{"compound": "TiRhCuSn", "space_group": "F-43m", "method": "HSE06", "remark": "doubtful: the gap is so narrow that the bands may be inverted", "electron effective mass [m_e]": 1.17}
{"compound": "In₇P₂As₄Sb", "space_group": "R3m", "system": "pressurized to 2 GPa", "method": "r²SCAN", "length of lattice vector a [Å]": 4.275, "cell length c [Å]": 73.50, "calculated density [g/cm^3]": 5.511, "average nearest-neighbor distance [Å]": 2.596, "shortest center-to-vertex distance in the Sb coordination polyhedron [Å]": 2.720, "distance from antimony to the furthest atom in its first coordination sphere [Å]": 2.796}
{"compound": "GaAl₄N₂As₃", "space_group": "I4̄m2", "method": "SG4", "electron effective mass [m_e]": 0.16}
{"compound": "Mg₃STe₂", "space_group": "Imm2", "method": "r²SCAN", "harmonic mean of the directional hole effective masses [m_e]": 0.702}
{"compound": "AgCu₇", "space_group": "Fm3̄m", "method": "HSE06", "remark": "doubtful: it includes the strain energy of another functional's geometry", "formation energy from the elements [eV per atom]": 0.1}
{"compound": "Gd₂C", "space_group": "R3̄m", "system": "-2% axial strain in the [0001] direction", "method": "r²SCAN", "magnetic moment per atom [Bohr magnetons per atom]": 5.2, "observed": "unstrained Gd2C (anti-CdCl2-type layered rhombohedral, R-3m): saturation moment per atom 5.2 μB (single crystal, 2 K, vibrating sample magnetometry)"}
{"compound": "CdAt₂", "space_group": "P6₃mc", "method": "HSE06", "calculated direct gap Eg,dir [eV]": 2.187}
{"compound": "SrAu₅Zn", "space_group": "I4̄m2", "method": "r²SCAN", "remark": "doubtful: two programs disagree under PBEsol", "n at 193 nm": 1.250}
{"compound": "Fe₅Co₃PtNi", "space_group": "P4mm", "method": "MACE-MPA-0 (machine-learned potential)", "remark": "doubtful: it relaxed to a cell whose proportions differ from the given one's by over 8%", "V/N [Å^3/atom]": 12}
{"compound": "RuSe2", "space_group": "P42/mnm", "method": "HSE06", "V/N [Å^3/atom]": 20, "observed": "RuSe2 (Pa-3): volume 17.41 Å³/atom (diffraction)"}
{"compound": "Ca2ScPd4Ge3", "space_group": "P-4m2", "method": "MACE-MPA-0 (machine-learned potential)", "V/N [Å^3/atom]": 20}
{"compound": "ordered Mg₀.₂₅Cd₀.₇₅Te", "space_group": "P4̄m2", "method": "r²SCAN", "V/N [Å^3/atom]": 35}
{"compound": "SnZrTi₂O₈", "space_group": "P422", "method": "PBEsol", "remark": "doubtful", "harmonic mean of the directional hole effective masses [m_e]": 1.833}
{"compound": "AgAuGa₂O₄", "space_group": "C2", "method": "rev-vdW-DF2", "harmonic mean of the directional hole effective masses [m_e]": 1.042}
{"compound": "C₂₄H₂₀Si", "space_group": "P4̄2₁c", "system": "-0.5% biaxial strain parallel to (110)", "method": "r2SCAN+D3(BJ)", "electron effective mass [m_e]": 1.81}
{"compound": "Cs2CuRhF6", "space_group": "Fm-3m", "method": "LAK", "remark": "doubtful", "harmonic mean of the directional hole effective masses [m_e]": 1.205}